Simulation summary

LDA gives Ag2AlGaSe4 (I-4) a computed band gap of 0.56 eV. HSE06 predicts that ScBr2I (P63/mmc) has a computed band gap of 0.00 eV. HSE06 predicts that In4Ga3AlAs8 (P-4m2) has a computed band gap of 0.86 eV. r²SCAN gives KInCl3 (R-3) a computed band gap of 2.58 eV. HSE06+D3 gives Kr (krypton) (Im-3m) a computed band gap of 8.64 eV. Experiment gives Kr (solid, Fm-3m) a band gap of 11.7 eV. HSE06 predicts that Pt2In3 (P-3m1) has a computed band gap of 0.00 eV. HSE06 gives Pd3SnSSe4 (P3m1) a computed band gap of 0.00 eV. HSEsol predicts that SrAl2O4 (P21/m) has a computed band gap of 6.28 eV. In experiments on SrAl2O4 (P21), the optical gap is 6.5 eV (onset of fundamental absorption in VUV spectra). PBEsol predicts that ScAsRu2O6 (C2/m) has a computed band gap of 0.00 eV. WC gives C10H8BrN3O2 (P21/m) (+2% biaxial strain in the (001) plane) a computed band gap of 2.43 eV. PBE0 gives AsS2 (C2/m) (keeping the SbS2 lattice) a computed band gap of 2.26 eV. SOGGA predicts that Zr3Se2Te4 (P-3m1) has a computed band gap of 0.00 eV. BEEF-vdW gives Ti4ZnRh (P4/nmm) a computed band gap of 0.00 eV. LDA gives CO2 (P42/mnm) (at 1 GPa) a computed band gap of 6.45 eV. HSE06@PBE gives zinc blende aluminum arsenide ((001)-plane biaxial strain: -3%) a computed band gap of 1.83 eV. In the lab, unstrained AlAs (F-43m) shows a band gap of 2.16 eV (approximate). r2SCANh gives Li2AgF3 (P-3m1) (6 GPa) a computed band gap of 3.61 eV. r²SCAN gives PdInCl6 (P-1) a computed band gap of 0.00 eV. r²SCAN predicts that Ti3ZrBi2P2 (P3m1) (keeping the Hf3ZrBi2P2 lattice) has a computed band gap of 0.00 eV. LDA gives TiS2 (titanium disulfide) (Pa-3) a computed band gap of 0.00 eV. As measured, TiS2 (C6 (CdI2 type), P-3m1) has an optical gap of 0.7 eV (298 K, near-stoichiometric, slightly Ti-rich). BEEF-vdW gives NpAsTe (P4/nmm) a computed band gap of 0.00 eV. r²SCAN predicts that RbBaCl3 (R-3) has a computed band gap of 5.83 eV. GW (G₀W₀@HSE06) gives LaSF (lanthanum fluorosulfide) (P4/nmm) a computed band gap of 3.02 eV. Measurements on it find an optical gap of 2.8 eV (at an unstated temperature). HSE06 gives W2Ir4CuNi (P4/nmm) a computed band gap of 0.00 eV. GW (G₀W₀@HSE06) predicts that Si2SO3 (P1) (P1 configuration, 42% heteroatomic pairs) has a computed band gap of 7.42 eV. HSE06 gives HfSnS4 (P-4m2) a computed band gap of 2.00 eV. MS1 predicts that NbAuGa (P63/mmc) has a computed band gap of 0.00 eV. HSE06 gives NbW2MoS8 (P3m1) (under uniaxial strain of -2.4% in the [1-100] direction) a computed band gap of 0.00 eV. HSE06+D3(BJ) gives C2H6Cu (P21/c) a computed band gap of 0.00 eV. PBEsol gives ScPd2Ga4 (R-3m) (uniaxial ε_[11-20] = +2%, ε⊥ = 0) a computed band gap of 0.00 eV. LDA gives Sb2Se2Te (R-3m) (under uniaxial strain of -1% in the [11-20] direction) a computed band gap of 0.00 eV. r²SCAN gives GdO2 (C2/m) a computed band gap of 3.61 eV. HSE06 predicts that In4Al2NAs5 (P3m1) (1.5 GPa) has a computed band gap of 0.00 eV.